TASK run on ordered Al0.75Ga0.25P in No. 8, +3.6% uniaxial deformation along [010] finished: theoretical minimum direct energy gap = 2.325 eV
r2SCAN run on niobium tungsten oxide NbWO4 in No. 31, +3% shear, axes [100] and [001] finished: mean nearest-neighbour distance = 1.985 angstrom, shortest O–X distance (X in the first shell) = 1.962 angstrom, first-shell O bond distance (max.) = 2.083 angstrom
r2SCAN run on scandium copper gallium oxide ScCu2GaO4 in No. 164, (0001) plane strained biaxially by -1.5% finished: strain energy = 4.478 meV per atom, mean biaxial stress (tension positive) = -4.149 GPa
r2SCAN run on KCaHfNbO6 in F-43m (remark: doubtful) finished: directionally averaged hole effective mass (harmonic mean) = 1.404 m_e
HSE06 run on ordered Cd0.5Zn0.5S in No. 156, (0001) plane strained biaxially by -1.2% finished: theoretical minimum direct energy gap = 2.420 eV
MACE-MPA-0 (machine-learned potential) run on CdVN2 in R-3m finished: enthalpy of formation = -0.26 eV atom⁻¹
LDA run on ordered Ba0.5Sr0.5ZnOS in No. 38, (001) plane strained biaxially by -1.5% finished: theoretical minimum direct energy gap = 2.463 eV
B3PW91 run on InGaN2 in P3m1 finished: theoretical energy gap = 1.68 eV; vs experiment: In0.5Ga0.5N (alloy, wurtzite, P63mc): band gap 1.75 eV (film, 295 K, optical absorption)
PET-MAD-S 1.6 (machine-learned potential) run on YSc2N3 in P-3m1 finished: compression modulus = 171 GPa
PBEsol run on Ta-W compound TaW in No. 65, (100) plane strained biaxially by -3.6% finished: first-shell Ta bond distance (max.) = 2.762 angstrom, relative change in the (100) interplanar spacing = 3.857 %
GW (G0W0@PBE) run on RbAsF6 in No. 148, -2.4% uniaxial deformation along [0001] finished: theoretical energy gap = 10.12 eV
PBEsol run on ordered GaP0.5Sb0.5 in No. 115, (001) plane strained biaxially by +2% finished: relative change in the (001) interplanar spacing = -1.777 %
PBEsol run on ordered Hf0.5Zr0.5S2, 2D slab finished: CBM depth below vacuum = 5.30 eV
PBE0@PBE run on molybdenum telluride MoTe2, 2D slab finished: CBM depth below vacuum = 3.02 eV
PBE run on ordered MnGa0.5Al0.5Sn in No. 99, spins antiparallel between neighbouring (001) planes finished: magnetic moment = 0.00 μ_B/atom
MACE-MPA-0 (machine-learned potential) run on Ni-Pd-Zn compound NiPd2Zn in No. 123 finished: V/N = 13.9 Å^3/atom
PBE run on Ba2LaSbO6 in No. 225 finished: V/N = 16.7 Å^3/atom
PBE run on W-Co-Al compound WCo2Al in No. 225, spin polarization neglected finished: V/N = 12.6 Å^3/atom
PBE+D3 run on cuprite (Cu2O), +3% uniaxial deformation along [111] finished: V/N = 12.9 Å^3/atom; vs experiment: unstrained Cu2O (Pn-3m): volume 12.96 Å³/atom (diffraction)
PBEsol run on wurtzite CdS in No. 186, +1% uniaxial deformation along [11-20] finished: mean transverse strain ε_trans = -0.369 %
PBE run on zinc-blende Sn0.5Ge0.5 (remark: doubtful: it includes the strain energy of another functional's geometry) finished: relative total energy (P2 phase taken as zero) = -130.0 meV per atom
PBE run on PbTiO2S in No. 123, external pressure of 7.5 GPa finished: V/N = 14.8 Å^3/atom
PBEsol run on cesium strontium arsenide Cs5Sr2As3 in No. 139 finished: V/N = 40.2 Å^3/atom
PBE run on Sn3Ge3Si2 in P3m1 (remark: doubtful) finished: N(E) within ~0.2 eV of EF = 0.056 states/eV per atom